Simulation summary

MnSnN2 (space group No. 12)
functional: GGA-PBE
lattice constant a: 5.543 Å
lattice constant b: 3.234 Å
lattice constant c: 5.614 Å
density: 7.033 g/cm³
mean distance to the nearest neighbour: 2.257 Å
β of the conventional cell: 108.9 °

ordered TiSi0.5Ge0.5 (space group No. 10), -3.6% uniaxial strain along [100]
functional: r²SCAN
volume: 15 Å³/atom

BaBe2V2O8 (space group No. 164)
functional: PBE+U
energy of formation: -2.8 eV/atom

HfSnS4, isolated sheet
functional: PET-OMat-S (machine-learned potential)
energy of formation: -0.9 eV/atom

Zr2MoN3 (space group No. 71)
functional: GGA-PBEsol
density of states within about 0.2 eV of the Fermi level: 0.423 states/eV per atom

GeBi2Te4, isolated sheet
functional: SCAN
mean electron mass: 0.09 m_e

wurtzite cadmium telluride (space group No. 186)
functional: revPBE+D3(BJ)
volume: 34 Å³/atom
measured: CdTe (F-43m): volume = 34.01 Å³/atom (diffraction)

ordered Cd0.25Zn0.75Te (space group No. 8), -0.75% biaxial strain in the (001) plane
functional: Stillinger-Weber (force field)
energy relative to the unstrained cell: 0.824 meV/atom
mean in-plane stress, positive in tension: -0.592 GPa

CaCdZnS3 (space group No. 156), +2% biaxial strain in the (0001) plane
functional: GGA-PBE
volume: 26 Å³/atom

Ni5CoSi2Ge (space group No. 38)
functional: PET-OMat-S (machine-learned potential)
shear modulus (Hill average): 76.54 GPa
Young's modulus (Hill average): 202.4 GPa

tau-manganese aluminum (space group No. 123)
functional: GGA-PBEsol
bulk modulus: 147 GPa

ZrCuInBi (space group P4/nmm), -2% biaxial strain in the (001) plane
functional: MACE-MPA-0 (machine-learned potential)
energy relative to the unstrained cell: 7.834 meV/atom
mean in-plane stress, positive in tension: -3.011 GPa

Li2NbBiO6 (space group No. 148)
functional: SevenNet-l3i5 (machine-learned potential)
remark: without LO-TO splitting
top optical phonon: 724 cm-1

VMoSe4 (space group P-6m2)
functional: DFT-LDA
net moment: 0.1 μB/atom

hcp aluminum (space group No. 194), +1% biaxial strain in the (0001) plane
functional: rVV10
lowest optical phonon at the zone centre (negative if imaginary): 142.7 cm⁻¹

RuNiGe2 (space group P21/m), +2.4% biaxial strain in the (001) plane
functional: rSCAN
density of states within about 0.2 eV of the Fermi level: 0.388 states/eV per atom
energy relative to the unstrained cell: 12.99 meV/atom
mean in-plane stress, positive in tension: 5.769 GPa

ScPb2TaO6 (space group Pmm2)
functional: GGA-PBEsol
volume: 14 Å³/atom

defect chalcopyrite cadmium gallium selenide
functional: GGA-PBEsol
mean electron mass: 0.13 m_e
measured: electron mass = 0.14 m_e (single crystal, 13 K, analysis of measured exciton spectra)

Ta5HfC6 (space group P-3m1)
functional: WC
computed band gap: 0.0 eV

LiO8 (space group No. 12), -1% biaxial strain in the (001) plane
functional: DFT-LDA
density of states within about 0.2 eV of the Fermi level: 0.321 states/eV per atom

InAl2P3 (space group P3m1), +2% uniaxial strain along [1-100]
functional: GGA-PBE
mean transverse strain: -0.494 %

Ti7C3N4 (space group R3m), +1.5% biaxial strain in the (11-20) plane
functional: r²SCAN
density of states within about 0.4 eV of the Fermi level: 0.318 states/eV per atom
energy relative to the unstrained cell: 8.100 meV/atom
mean in-plane stress, positive in tension: 8.738 GPa

Cs2KVF6 (space group No. 166)
functional: r²SCAN
largest spin moment on one atom: 1.850 μB

PtPdNi2Si4 (space group Pm)
functional: GGA-PBE
volume: 14 Å³/atom

ordered Si2.5Ge0.5Sb4 (space group No. 6)
functional: r²SCAN
density of states within about 0.4 eV of the Fermi level: 0.298 states/eV per atom

MnCoPtNi (space group No. 47), +1.5% biaxial strain in the (001) plane
functional: SevenNet-0 (machine-learned potential)
energy relative to the unstrained cell: 1.726 meV/atom
mean in-plane stress, positive in tension: 1.388 GPa

iron carbide (space group No. 62)
functional: r²SCAN
density of states within about 0.4 eV of the Fermi level: 0.563 states/eV per atom
spin polarisation near the Fermi level: -39.54 %
largest spin moment on one atom: 2.312 μB

TiOHCl (space group Pmm2), -1.6% biaxial strain in the (001) plane
functional: DFT-LDA
remark: doubtful
volume: 11 Å³/atom

HfNbC2 (space group No. 123)
functional: r²SCAN
bulk modulus: 278 GPa

ordered YTa0.5Nb0.5O4 (space group No. 5)
functional: HSE06@PBE
computed smallest direct gap: 5.962 eV

anti-CdCl2-type caesium oxide
functional: GGA-PBE
mean electron mass: 0.36 m_e

ordered Sc0.5In0.25Al0.25N (space group No. 160), +0.5% biaxial strain in the (0001) plane
functional: PET-MAD-S 1.6 (machine-learned potential)
energy relative to the unstrained cell: 0.843 meV/atom
mean in-plane stress, positive in tension: 2.496 GPa